r2SCAN+rVV10 run on YZrB4 [Pmmm] finished: electronic DOS in a window of about ±0.4 eV centered on the Fermi energy = 0.194 states/eV per atom
PBEsol run on RuAgCu2 [I-4m2, No. 119] finished: ħω_p,ab = 2.850 eV, c-axis Drude plasma frequency = 2.892 eV, bulk resistivity × MFP, directional mean = 13.58 10⁻¹⁶ Ω m², (ρλ)_ab = 13.74 10⁻¹⁶ Ω m², (ρλ)_c = 13.25 10⁻¹⁶ Ω m², Poisson's ratio from the Hill-averaged bulk and shear moduli = 0.401
r2SCAN run on W2AgPt [Pmm2, No. 25] finished: calculated bandgap = 0.00 eV
PBE run on In (indium metal) [I4/mmm, No. 139] finished: electronic DOS in a window of about ±0.2 eV centered on the Fermi energy = 0.442 states/eV per atom, mean Fermi speed = 15.19 10⁵ m/s, directionally averaged bare plasma frequency = 10.78 eV, ħω_p,ab = 10.96 eV, c-axis Drude plasma frequency = 10.39 eV, bulk resistivity × MFP, directional mean = 6.906 10⁻¹⁶ Ω m²; vs experiment: plasma energy 10.9 eV (unrestricted Drude plus two-Lorentz fit)
LDA run on cristobalite-type BAsO4 [I-4], at 10 GPa finished: volume per atom = 9.6 Å^3/atom; vs experiment: BAsO4 (I-4) at ambient pressure: volume 11.26 Å³/atom (diffraction)
PBEsol run on WTiCSi [Pmm2] (remark: without LO-TO splitting) finished: highest-frequency Γ mode without LO–TO splitting = 643 cm⁻¹
GFN1-xTB (tight binding) run on B2NP [Amm2, No. 38] finished: Debye temperature derived from elastic moduli = 822.3 K
PBEsol run on AlB2-type yttrium diboride [P6/mmm, No. 191], pressure: 8 GPa finished: elastic stiffness coefficient c13 = 112.3 GPa, elastic stiffness coefficient c33 = 396.9 GPa, elastic stiffness coefficient c44 = 192.6 GPa, Poisson's ratio from the Hill-averaged bulk and shear moduli = 0.161, longitudinal sound speed in the polycrystalline material = 9.015 km s⁻¹, polycrystalline transverse sound velocity = 5.732 km s⁻¹
PBEsol run on BN (boron nitride) [F-43m, No. 216] finished: CBM effective mass = 0.38 mₑ
SevenNet-l3i5+D3(BJ) (machine-learned potential) run on GaSb (gallium(III) antimonide), ε_[001] = +1%, uniaxial finished: total energy per atom referenced to zero strain = 0.285 meV atom⁻¹, uniaxial stress (+ tensile, − compressive) = 0.335 GPa
GW (G0W0 from PBE) run on wurtzite Si0.5Ge0.5, biaxially strained by -1.6% in the (0001) plane finished: calculated minimum vertical band gap = 1.394 eV
PBEsol run on CsCl-type SiRu finished: lattice constant a = 2.909 Å, theoretical density = 8.713 g cm⁻³, average nearest-neighbour interatomic distance = 2.519 Å, average distance d_avg from Si to the 8 nearest atoms = 2.519 Å; vs experiment: a = 2.9 Å (α, CsCl type), density 8.5 g/cm³ (β, B2)